Computed values

Calculations on LaIrO3 [Pnma, No. 62] with r2SCAN yield a volume of 12.7 Å^3/atom.

With r²SCAN+rVV10, we obtain for NaBiTi2O6 [R-3, No. 148] a volume of 13.2 Å^3/atom.

With r2SCAN, we obtain for Eu4H3Cl5 [P-42m, No. 111] a volume of 20.8 Å^3/atom.

Calculations on Cs2Rb2Al5F19 [P4/mmm, No. 123] with r2SCAN yield a volume of 14.2 Å^3/atom.

Calculations on KSnAs [Pnma, No. 62] with r²SCAN+rVV10 yield a volume of 31.0 Å^3/atom. In experiments on KSnAs (P63mc), the volume is 31.13 Å³/atom (diffraction).

Calculations on Cs3AcF6 [R3, No. 146] with r2SCAN yield a volume of 26.9 Å^3/atom.

With r²SCAN+D4, we obtain for P2BrCl7 [Cm, No. 8] a volume of 30.5 Å^3/atom.

Calculations on Cs2Cu2TiSe4 [P42/mcm, No. 132] with HSEsol yield a volume of 26.7 Å^3/atom. Experimentally, Cs2Cu2TiSe4 (P42/mcm) has a volume of 27.08 Å³/atom (153 K, diffraction).

Calculations on LiLuGeO4 [Imma, No. 74] with r2SCAN yield a volume of 11.4 Å^3/atom.

With PBE, we obtain for SrMoO3 [Pm-3m, No. 221] a volume of 12.8 Å^3/atom.

With r²SCAN+U, we obtain for LiNi2O4 [Imma, No. 74] a volume of 9.2 Å^3/atom.

With r2SCAN, we obtain for CaAl2C2 [P-3m1] a volume of 13.0 Å^3/atom.

With r²SCAN+rVV10, we obtain for CsLiHg2Br6 [C2/m, No. 12] a volume of 29.5 Å^3/atom.

Calculations on AgIO3 [Pnma, No. 62] with r2SCAN yield a volume of 15.9 Å^3/atom. In the lab, AgIO3 (Pca21) shows a volume of 15.94 Å³/atom (diffraction).

Calculations on Ho3NSe3 [C2/c, No. 15] with r2SCAN yield a volume of 23.9 Å^3/atom.

Calculations on Na4Fe2ZnAs4 [I-42m, No. 121] with r²SCAN+rVV10 yield a volume of 20.4 Å^3/atom.

With r²SCAN+rVV10, we obtain for TiSnS3 [P21/m, No. 11] a volume of 22.7 Å^3/atom.

With r2SCAN, we obtain for Na2S [Amm2] a volume of 21.1 Å^3/atom. In experiments on Na2S (Fm-3m), the volume is 23.39 Å³/atom (diffraction).

Calculations on K2CdGe [Cmcm, No. 63] with r2SCAN yield a volume of 33.6 Å^3/atom.

Calculations on BaPdTe [P63/mmc, No. 194] with PBE yield a volume of 29.8 Å^3/atom.

With r2SCAN, we obtain for W3ReB4 [Pmm2] a volume of 10.3 Å^3/atom.

Calculations on Cr2AlC MAX phase [P63/mmc] with PBE yield a volume of 11.2 Å^3/atom.

Calculations on KTi2F7 [Amm2, No. 38] with r²SCAN+U yield a volume of 16.0 Å^3/atom.

With r2SCAN, we obtain for NaLiBeF4 [P63] a volume of 12.2 Å^3/atom.